First-principles data

- CaNi4O8 [R-3m]: PBEsol (remark: doubtful) density of states within about 0.4 eV of the Fermi energy 0.524 states/eV per atom, DOS spin polarization near EF 41.73 %
- NbTiN2 [#174], lattice parameters set to NbRuN2 values: PBEsol density of states within about 0.4 eV of the Fermi energy 0.417 states/eV per atom
- Al [I4/mmm]: PW91 (remark: doubtful: it includes the strain energy of another functional's geometry) energy relative to fcc 66.58 meV/atom
- AlAs, +1% (001) biaxial strain: WC reciprocal of the direction-averaged inverse hole effective mass 0.221 m₀, E(ε) − E(0) 1.464 meV/atom, average in-plane stress (tensile positive) 1.040 GPa
- InGaAlP3 [#44], +2% (001) biaxial strain: PBEsol a-axis length 4.025 Å, b lattice parameter 4.033 Å, cell length c 16.47 Å, volumetric mass density 3.782 g/cm3, average nearest-neighbour interatomic distance 2.414 Å, min. Ga–1NN distance 2.392 Å
- Hf2ZrTi2N5 [Imm2], -1.6% biaxial strain in the (100) plane: LDA density of states within about 0.2 eV of the Fermi energy 0.351 states/eV per atom, E(ε) − E(0) 10.56 meV/atom, average in-plane stress (tensile positive) -10.38 GPa
- ordered Mg0.5Zn0.5O [#166], uniaxially strained by -1% along [11-20]: rigid-ion Morse (force field) mean atomic volume 9.2 A^3/atom
- MgAl2TiO6 [P4/mmm]: r2SCAN volumetric mass density 3.983 g/cm3, average nearest-neighbour interatomic distance 1.934 Å, a-axis length 3.576 Å, cell length c 7.241 Å, mean distance d_avg of the 12 nearest atoms from the Mg site 2.637 Å
- β-GaS, +1.5% (0001) biaxial strain: PBE+D3 lowest optical phonon frequency at Γ (imaginary shown as negative) 22.56 cm⁻¹
- ordered In0.125Ga0.875Se0.875S0.125 [#156], uniaxially strained by +2% along [11-20]: PBE+D3(BJ) average strain perpendicular to the loading direction -0.474 %
- SrSc2B2O7 [#155]: r2SCAN volumetric mass density 2.591 g/cm3, average nearest-neighbour interatomic distance 1.605 Å, a-axis length 5.136 Å, cell length c 26.19 Å, mean distance d_avg of the 4 nearest atoms from the Sc site 1.986 Å
- YNb [Cm], -1% uniaxial strain along [100]: PBE mean atomic volume 24.6 A^3/atom
- GaP [#187]: LDA mean atomic volume 16.9 A^3/atom [experiment: GaP (F-43m): volume 20.24 Å³/atom (diffraction)]
- WTe2, sheet, +3% uniaxial strain along a shortest lattice vector: HSE06@PBE calculated band gap 1.47 eV
- ordered In0.4Ga0.4Al0.2N [#20], uniaxially strained by +0.5% along [010]: PBE electron effective mass m* 0.10 m₀
- MgPb2S2Se [#44], -1.5% (001) biaxial strain: PBEsol mean atomic volume 23.6 A^3/atom
- SnHfO4 [I41/a]: revTPSS calculated lowest direct band-gap energy E_dir 3.175 eV
- ordered MoReS3.5Se0.5 [#156], +3% (0001) biaxial strain: PBE+D3(BJ) mean atomic volume 18.0 A^3/atom
- ordered HgSe0.5Te0.5 [#156], uniaxially strained by +2% along [11-20]: Stillinger-Weber (force field) (remark: without LO-TO splitting) ω_max(Γ) 205 cm⁻¹
- Co3Pd3In2Bi2 [#25], +2% (010) biaxial strain: PBEsol longest Co–neighbour distance in the first coordination sphere 2.944 Å, strain perpendicular to the (010) plane -1.024 %
- CdNi2Cl6, isolated sheet: SCAN calculated band gap 2.69 eV
- Pt3Fe2Ni5 [#123], lattice parameters set to Mn3Fe2Ni5 values: PBE calculated band gap 0.00 eV
- AlGaO3 [#161], +1.2% (0001) biaxial strain: WC reciprocal of the direction-averaged inverse hole effective mass 1.642 m₀
- ordered Ge2.5Si0.5N4 [#166], uniaxially strained by -3.6% along [1-100]: PBEsol (remark: doubtful: two programs disagree under PBEsol) E(ε) − E(0) 18.93 meV/atom
- ordered Al0.5In0.5GaO3 [#146]: PBE0 calculated lowest direct band-gap energy E_dir 5.401 eV
- SbGaAs2 [#160]: PBEsol lowest optical phonon frequency at Γ (imaginary shown as negative) 21.44 cm⁻¹
- Ta4Pt3Ni9 [#187]: PBE a-axis length 5.388 Å, cell length c 8.514 Å
- Al3Te4 [#227]: PET-MAD-S 1.6 (machine-learned potential) longitudinal sound velocity vl (polycrystalline) 4.124 km s⁻¹, transverse sound velocity vt of the polycrystalline aggregate 2.163 km s⁻¹, Debye temperature (elastic) 236.4 K
- Pt3CdO6 [#65]: MACE-MPA-0 (machine-learned potential) heat of formation -0.81 eV atom⁻¹
- cubic GeTe: PBEsol a-axis length 5.896 Å, volumetric mass density 6.488 g/cm3, average nearest-neighbour interatomic distance 2.948 Å [experiment: a = 6.01 Å (rocksalt), density 5.97 g/cm³ (NaCl type, solid at the melting point)]
- K2SnF6 [Fm-3m]: PBE mean atomic volume 18.7 A^3/atom
- KHAs2O6 [#14], +2.4% (100) biaxial strain: PBE electron effective mass m* 0.55 m₀